Compound, Space group, Case, Functional, Remark, Result, experiment
ScAg2Sb, No. 123, -, DFT-HSE06, -, electronic density of states near the Fermi level (within about 0.2 eV) 0.249 states/eV per atom; avg. Fermi velocity vF 5.968 10⁵ m/s, -
YAu2Si2, No. 139, +2.25% shear strain between [110] and [001], r2SCAN+SOC, -, electronic density of states near the Fermi level (within about 0.2 eV) 0.231 states/eV per atom; strain-induced change in total energy 1.928 meV atom⁻¹; shear stress component 1.492 GPa, -
TiMnRhPb, F-43m, -, DFT-r2SCAN, -, electronic density of states near the Fermi level (within about 0.2 eV) 0.157 states/eV per atom; avg. Fermi velocity vF 1.714 10⁵ m/s, -
ordered Zr0.5Ti0.5Se1.5Te0.5, No. 156, -, mBEEF, -, electronic density of states near the Fermi level (within about 0.2 eV) 0.211 states/eV per atom, -
CoPb2, No. 140, on the lattice of CoSn2, DFT-HSE06, -, electronic density of states near the Fermi level (within about 0.2 eV) 0.353 states/eV per atom, -
CsAuF5, No. 12, -, HISS, -, electronic density of states near the Fermi level (within about 0.2 eV) 0.048 states/eV per atom, -
CoNi3, No. 139, -, WC, -, electronic density of states near the Fermi level (within about 0.2 eV) 1.296 states/eV per atom; avg. Fermi velocity vF 2.557 10⁵ m/s; electron spin polarization in an energy window around EF -74.40 %; largest local magnetic moment (spin contribution) 1.741 Bohr magnetons, "CoNi3 (alloy, Fm-3m): ordered moment 1.9 μB (for Co, neutron diffuse scattering)"
Ga4AlAs2Bi3, No. 44, -, WC, -, electronic density of states near the Fermi level (within about 0.2 eV) 0.044 states/eV per atom, -
ordered Sn0.9Si0.1, No. 160, +1% biaxial strain in the (0001) plane, DFT (LDA), -, electronic density of states near the Fermi level (within about 0.2 eV) 0.072 states/eV per atom; strain-induced change in total energy 1.976 meV atom⁻¹; mean in-plane stress (negative in compression) 0.971 GPa, -
LuGeBi, Cmcm, on the lattice of YGeBi, DFT-HSE06, -, electronic density of states near the Fermi level (within about 0.2 eV) 0.333 states/eV per atom, -
La6Cu3Ni, No. 38, "+1% uniaxial strain along [010], other dimensions held", vdW-DF3-opt2, doubtful, electronic density of states near the Fermi level (within about 0.2 eV) 1.105 states/eV per atom, -
HfWSi, Fmmm, -, DFT-HSE06, -, electronic density of states near the Fermi level (within about 0.2 eV) 0.474 states/eV per atom, -
ScS, No. 194, -, DFT-HSE06, -, electronic density of states near the Fermi level (within about 0.2 eV) 0.422 states/eV per atom; avg. Fermi velocity vF 4.477 10⁵ m/s, -
MgIr2Ga, Fm-3m, -, DFT (LDA), -, electronic density of states near the Fermi level (within about 0.2 eV) 0.282 states/eV per atom; avg. Fermi velocity vF 9.023 10⁵ m/s, -
Ta, No. 229, +2% uniaxial strain along [001], DFT-PBEsol, -, "electronic density of states near the Fermi level (within about 0.2 eV) 1.339 states/eV per atom; avg. Fermi velocity vF 5.985 10⁵ m/s; Drude ħω_p (rms average over x, y and z) 9.014 eV; Drude ħω_p (ab-plane component) 9.113 eV; c-axis unscreened plasma energy 8.811 eV; directionally averaged resistivity–mean free path product 4.171 10⁻¹⁶ Ω m²", "unstrained Ta (Im-3m): plasma energy 7.2 eV (295 K, Drude fit), plasma energy 6.2 eV"
Fe6Ga2C, No. 123, -, DFT (LDA), -, electronic density of states near the Fermi level (within about 0.2 eV) 0.844 states/eV per atom; electron spin polarization in an energy window around EF -66.44 %; largest local magnetic moment (spin contribution) 2.212 Bohr magnetons, -
BaLaIr2Ge6, No. 38, -, r2SCAN+SOC, -, electronic density of states near the Fermi level (within about 0.2 eV) 0.302 states/eV per atom, -
TaNi5, No. 65, -1.5% biaxial strain in the (001) plane, mBEEF, -, electronic density of states near the Fermi level (within about 0.2 eV) 0.815 states/eV per atom, -
Au5Sn2, P4/mmm, -, DFT-HSE06, -, electronic density of states near the Fermi level (within about 0.2 eV) 0.287 states/eV per atom, -
Ta2Ru, I4/mcm, -, DFT-HSE06, -, electronic density of states near the Fermi level (within about 0.2 eV) 0.668 states/eV per atom, -
Au3Ag2, No. 12, -, DFT-PBEsol, -, electronic density of states near the Fermi level (within about 0.2 eV) 0.265 states/eV per atom, -
ZrCuSn, No. 186, +0.5% biaxial strain in the (0001) plane, DFT-HSE06, -, electronic density of states near the Fermi level (within about 0.2 eV) 0.369 states/eV per atom; strain-induced change in total energy 0.647 meV atom⁻¹; mean in-plane stress (negative in compression) 1.200 GPa, -
ScMgPt2Al, No. 119, -, DFT (LDA), -, electronic density of states near the Fermi level (within about 0.2 eV) 0.520 states/eV per atom, -
VPt2Ni2, No. 12, -, DFT-HSE06, -, electronic density of states near the Fermi level (within about 0.2 eV) 0.693 states/eV per atom, -
V2WTa2, R-3m, on the lattice of V2WMo2, OFR2, -, electronic density of states near the Fermi level (within about 0.2 eV) 1.202 states/eV per atom, -
VNbMo4, No. 164, -, optB86b-vdW, doubtful, electronic density of states near the Fermi level (within about 0.2 eV) 0.521 states/eV per atom, -
ZrPtIn5, P4/mmm, -, DFT (LDA), -, electronic density of states near the Fermi level (within about 0.2 eV) 0.439 states/eV per atom, -
Cu, Fm-3m, +1.5% biaxial strain in the (110) plane, DFT-HSE06, -, electronic density of states near the Fermi level (within about 0.2 eV) 0.225 states/eV per atom; avg. Fermi velocity vF 14.49 10⁵ m/s, -
Ti3Ni, No. 223, -, DFT-r2SCAN, -, electronic density of states near the Fermi level (within about 0.2 eV) 1.259 states/eV per atom, -
As2O2Te, No. 139, -, LDA (VWN), -, electronic density of states near the Fermi level (within about 0.2 eV) 0.162 states/eV per atom, -
Co4HfNbSi4, No. 65, +0.8% uniaxial strain along [100], rSCAN, -, electronic density of states near the Fermi level (within about 0.2 eV) 0.438 states/eV per atom, -
SnBi3, No. 25, -, vdW-DF3-opt2, -, electronic density of states near the Fermi level (within about 0.2 eV) 0.644 states/eV per atom, -